Calculated properties

Compound  Space group  Method  Remark  Volume [Å³ per atom]  experiment
bismuth copper oxyselenide  P4/nmm, #129  vdW-DF3-opt2  -  17  -
Ga4SnS7  Pc  vdW-DF2  -  26  volume = 22.91 Å³/atom (293 K, diffraction)
sodium sulphate-V  -  PBE+D3  -  13  volume = 12.67 Å³/atom (diffraction)
NbSe3  P21/m  BEEF-vdW  -  23  volume = 21.39 Å³/atom (diffraction)
PbVO2(SeO3)F  Pbca  PBE0  -  15  volume = 14.46 Å³/atom (293 K, diffraction)
zinc-blende GaAs  F-43m  PBEsol, at 300 K with vibrations, on the crystal relaxed again in that  -  23  volume = 22.59 Å³/atom (diffraction)
cubic calcium titanate  -  RPBE  -  12  CaTiO3 (Pnma): volume = 11.17 Å³/atom (298 K, diffraction)
BGSe  Pc, #7  hybrid DFT (HSE06)  -  27  volume = 26.01 Å³/atom (93 K, diffraction)
NaTl-type lithium aluminide  -  MACE-MPA-0 (a learned potential that was trained on PBE), at its own relaxed structure and not DFT's  -  16  -
TlInP2Se6  P-1, #2  DFT (r2SCAN)  -  28  volume = 26.06 Å³/atom (175 K, diffraction)
BSb  F-43m  AM05  -  18  -
Y5Pb3  P63/mcm, #193  revTPSS  -  29  -
A15 Cr3Ga  -  BEEF-vdW  -  12  volume = 12.58 Å³/atom (diffraction)
Bi3(TeO6)(BO3)  P63  DFT-PBE  -  15  volume = 13.97 Å³/atom (293 K, diffraction)
Tl2Hg3S4  C2/c  DFT-PBE  it relaxed far from the starting structure  30  volume = 25.07 Å³/atom (293 K, diffraction)
La2O2(SO4)  C2/c  AM05  -  14  -
sodium peroxide  P-62m, #189  DFT-PBE  -  13  volume = 12.48 Å³/atom (diffraction)
spinel mercury indium sulfide  -  DFT (r2SCAN)  -  23  volume = 22.57 Å³/atom (diffraction)
NH6AsO4  I-42d  RPBE  -  11  volume = 9.53 Å³/atom (diffraction)
ScAu2  I4/mmm  RPBE  -  19  -
rhodochrosite (MnCO3)  R-3c  optB88-vdW  -  10  volume = 10.32 Å³/atom (diffraction)
K2CrO4  Pnma  SCAN  -  16  volume = 16.84 Å³/atom (diffraction)
LiBa4Ga5Se12  P-421c, #114  DFT-PBE  -  29  volume = 27.35 Å³/atom (93 K, diffraction)
monoclinic bismuth manganite  C2/c, #15  r²SCANh  -  12  -